InTeI (space group No. 59) was studied in optB86b-vdW, where its V/N equals 39.3 A^3/atom. In experiments on InTeI (P21/c), the volume is 38.96 Å³/atom (diffraction). Within r2SCAN, TiNb2C3 (space group No. 164) is found to have a bulk modulus K of 295 GPa. HgNb2O6 (space group Pbcn) was studied in HSE06, where its calculated electronic band gap equals 4.31 eV. TlSbTe2 (space group P21/c) was studied in r2SCAN+rVV10, where its ΔEf equals -0.21 eV/atom. TaTcSi (space group P-62m) was studied in r2SCAN, where its electrical resistivity due to phonon scattering at 300 K in the direction of highest conductivity, calculated with r²SCAN equals 78.45 uOhm cm, its ρ_max/ρ_min over crystal directions in r2SCAN equals 2.60, its phonon-limited resistivity at 77 K from the Ziman formula (r2SCAN) equals 19.76 uOhm cm, its temperature coefficient of the phonon-limited resistivity at 300 K in r2SCAN equals 0.368 % per K, its electron transport lifetime τtr at 300 K (Drude model, r2SCAN) equals 4.6 fs and its plasma energy ħω_p (r2SCAN) equals 2.84 eV. Within r2SCAN, Sc2NiAl (space group No. 225) is found to have a ΔEf of -0.41 eV/atom. Within r2SCAN+rVV10, BaCaIn4As2P2 (space group P-3m1) is found to have a calculated electronic band gap of 0.42 eV. HfSe2S (space group No. 11) was studied in r2SCAN+rVV10, where its effective hole mass mh* along the direction of smallest mass equals 0.42 mₑ, its effective hole mass mh* along the direction of largest mass equals 12.9 mₑ, its hole density-of-states effective mass equals 2.85 mₑ, its splitting between the top two valence bands at the VBM equals 0.17 eV, its smallest separation ΔE_min to the next band for near-edge hole states equals 0.02 eV and its magnitude of the exchange splitting of the valence band edge equals 0.00 eV. Within r2SCAN, the (110) surface of Hf2Zr2Os2PdPtSb4 (space group C2) (remark: may be polar) is found to have a surface energy γ of 1.77 J/m^2. LiY2AlB8 (space group No. 38) (spin-orbit: if heavy) was studied in r2SCAN, where its ρph(300 K) along the best-conducting direction (r2SCAN, SOC-corrected where applicable) equals 4.99 uOhm cm, its maximum-to-minimum directional resistivity ratio from r2SCAN with any spin-orbit coupling correction equals 5.75, its phonon contribution to the resistivity at 77 K from Ziman's formula with the r2SCAN functional and any spin-orbit coupling (SOC) correction equals 0.42 uOhm cm, its phonon-limited temperature coefficient of resistivity α (300 K) equals 0.573 % per K, its Drude relaxation time at 300 K (r2SCAN, with any spin-orbit correction) equals 22.7 fs and its r2SCAN plasma energy including any spin-orbit correction equals 4.54 eV. Within Boltzmann equation in the hybrid HSE06, Al2Ti2GeO9 (space group No. 167) (temperature: 300) is found to have a κl,avg (HSE06, T = 300 K) of 10.3 W/m·K, a lattice thermal conductivity along the least conductive direction at 300 K (BTE, HSE06) of 10.14 W/m·K, a κL,max/κL,min at 300 K (HSE06, BTE) of 1.02, a mode-averaged relative phonon linewidth ⟨Γ/ω⟩ (HSE06 + BTE, 300 K) of 1.46 % and a κC/(κP + κC) at 300 K (phonon BTE, HSE06) of 8.48 %. Within r2SCAN+rVV10, the (100) facet of SiNOF5 (space group No. 1) is found to have a surface energy γ of 0.24 J/m^2.